First-principles data

At the DFT-PBE level, orthorhombic Hg4Zn4CuCo in Cmm2, orthorhombic (ε_[100] = -3.6%, uniaxial) shows an electronic density of states near the Fermi level (within about 0.4 eV) of 0.296 states/eV per atom, a ΔE vs. the undeformed cell of 5.826 meV atom⁻¹ and a uniaxial normal stress (compression negative) of -2.646 GPa.
According to PW91, orthorhombic Co2Ge in Pnma, orthorhombic ((010) in-plane biaxial strain of +2%) has an electronic density of states near the Fermi level (within about 0.4 eV) of 1.047 states/eV per atom, an electron spin polarization in an energy window around E_F of -22.57 % and a largest local magnetic moment (spin contribution) of 0.631 μB.
At the DFT-PBEsol level, hexagonal Nb5TaN6 in P-62m, hexagonal ((0001) in-plane biaxial strain of -1.6%) shows an electronic density of states near the Fermi level (within about 0.4 eV) of 0.184 states/eV per atom, a ΔE vs. the undeformed cell of 13.38 meV atom⁻¹ and a half-trace of the in-plane stress tensor (compression negative) of -12.85 GPa.
According to PBE+D3(BJ), tetragonal SrBaO20 in P422, tetragonal (ε_[110] = +2%, uniaxial) has an electronic density of states near the Fermi level (within about 0.4 eV) of 0.597 states/eV per atom, a ΔE vs. the undeformed cell of 0.368 meV atom⁻¹ and a uniaxial normal stress (compression negative) of 0.674 GPa.
At the DFT (LDA) level, rhombohedral Ga7Cs in R-3m, rhombohedral shows an electronic density of states near the Fermi level (within about 0.4 eV) of 0.191 states/eV per atom.
At the DFT-r2SCAN level, PtCoNi2Si8 in P4mm shows an electronic density of states near the Fermi level (within about 0.4 eV) of 0.178 states/eV per atom.
According to DFT-PBEsol, cubic CoP3 in Im-3, cubic (remark: doubtful) has an electronic density of states near the Fermi level (within about 0.4 eV) of 0.058 states/eV per atom.
According to vdW-DF, tetragonal Cr5B2Si in I4/mcm, tetragonal has an electronic density of states near the Fermi level (within about 0.4 eV) of 0.977 states/eV per atom.
At the LDA+SOC level, W3MoTe8 in Pm shows an electronic density of states near the Fermi level (within about 0.4 eV) of 0.327 states/eV per atom.
According to r2SCAN+rVV10, monoclinic GaZn2Li2Sb in Pm, monoclinic has an electronic density of states near the Fermi level (within about 0.4 eV) of 0.163 states/eV per atom.
According to optB88-vdW, monoclinic MoTaS4 in C2/m, monoclinic (ε_[010] = -1.5%, uniaxial) (remark: doubtful) has an electronic density of states near the Fermi level (within about 0.4 eV) of 0.428 states/eV per atom.
At the DFT-PBEsol level, WMoAl10 in P312 (+2% uniaxial strain along [11-20], other dimensions held) shows an electronic density of states near the Fermi level (within about 0.4 eV) of 0.198 states/eV per atom, a ΔE vs. the undeformed cell of 4.319 meV atom⁻¹ and a uniaxial normal stress (compression negative) of 4.578 GPa.
At the DFT-PBE level, B2 PdMn in Pm-3m (remark: doubtful) shows an electronic density of states near the Fermi level (within about 0.4 eV) of 0.593 states/eV per atom.
According to DFT-PBE, simple cubic Sb (remark: doubtful) has an electronic density of states near the Fermi level (within about 0.4 eV) of 0.493 states/eV per atom.
According to rVV10, monoclinic Mo2Ta2SeTe7 in Pm, monoclinic has an electronic density of states near the Fermi level (within about 0.4 eV) of 0.487 states/eV per atom.
According to optB88-vdW, tetragonal PtFe2Ru in P4/mmm, tetragonal ((001) in-plane biaxial strain of -0.5%) has an electronic density of states near the Fermi level (within about 0.4 eV) of 1.100 states/eV per atom and a largest local magnetic moment (spin contribution) of 2.411 μB.
At the DFT-PBEsol level, tetragonal SrAsNO2 in P4/mmm, tetragonal shows an electronic density of states near the Fermi level (within about 0.4 eV) of 0.242 states/eV per atom.
According to DFT-PBEsol, Pd2TeSe in P-6m2 (at 3 GPa) has an electronic density of states near the Fermi level (within about 0.4 eV) of 0.703 states/eV per atom.
According to rev-vdW-DF2, trigonal Sn4Si4C5Ge3 in P3m1, trigonal (+2.4% equibiaxial strain in (0001), other strain components zero) has an electronic density of states near the Fermi level (within about 0.4 eV) of 0.165 states/eV per atom and a half-trace of the in-plane stress tensor (compression negative) of 4.878 GPa.
According to DFT-PBE, monoclinic Nb3TaN4 in C2, monoclinic (C2 site ordering, fraction of unlike pairs = 44%) has an electronic density of states near the Fermi level (within about 0.4 eV) of 0.108 states/eV per atom.
At the DFT-r2SCAN level, InGaTeSe in P2/m (at 3 GPa) shows an electronic density of states near the Fermi level (within about 0.4 eV) of 0.346 states/eV per atom.
At the WC level, hexagonal Sn6Mn6Hf in P6/mmm, hexagonal shows an electronic density of states near the Fermi level (within about 0.4 eV) of 0.557 states/eV per atom, an electron spin polarization in an energy window around E_F of -4.11 % and a largest local magnetic moment (spin contribution) of 2.345 μB. Measurements on it find an ordered moment of 2.18 μB (powder, for Mn, 2 K, neutron diffraction).
According to DFT-r2SCAN, orthorhombic Al12NbTaTi2 in Pmmm, orthorhombic has an electronic density of states near the Fermi level (within about 0.4 eV) of 0.285 states/eV per atom.
According to PBE+D3(BJ), hexagonal Re2SSe3 in P-6m2, hexagonal has an electronic density of states near the Fermi level (within about 0.4 eV) of 0.690 states/eV per atom.
According to DFT-PBE, orthorhombic W3NbSe8 in Imm2, orthorhombic (remark: doubtful) has an electronic density of states near the Fermi level (within about 0.4 eV) of 0.266 states/eV per atom.
According to DFT-PBEsol, trigonal Nb3Ta3C2As4 in P-3m1, trigonal has an electronic density of states near the Fermi level (within about 0.4 eV) of 0.705 states/eV per atom.
At the revPBE level, Pt10Tl2AsP in Pmmm (-0.8% uniaxial strain along [100]) shows an electronic density of states near the Fermi level (within about 0.4 eV) of 0.243 states/eV per atom.
At the DFT (LDA) level, Li3Fe3PdO8 in R-3m shows an electronic density of states near the Fermi level (within about 0.4 eV) of 0.649 states/eV per atom, an electron spin polarization in an energy window around E_F of -3.60 % and a largest local magnetic moment (spin contribution) of 3.735 μB.
At the DFT-PBE level, monoclinic AuCoAs2S2 in P2_1, monoclinic ((010) in-plane biaxial strain of -1.5%) shows an electronic density of states near the Fermi level (within about 0.4 eV) of 0.504 states/eV per atom, a ΔE vs. the undeformed cell of 4.698 meV atom⁻¹ and a half-trace of the in-plane stress tensor (compression negative) of -3.002 GPa.
According to PBE+D3(BJ), HfTi4S5Se5 in P3m1 has an electronic density of states near the Fermi level (within about 0.4 eV) of 0.271 states/eV per atom.
At the DFT-PBEsol level, VWO5 in Pmn21 shows an electronic density of states near the Fermi level (within about 0.4 eV) of 0.261 states/eV per atom, an electron spin polarization in an energy window around E_F of 69.12 % and a largest local magnetic moment (spin contribution) of 0.680 μB.
According to DFT-PBE, monoclinic Ta2HfN3 in P2/m, monoclinic has an electronic density of states near the Fermi level (within about 0.4 eV) of 0.366 states/eV per atom.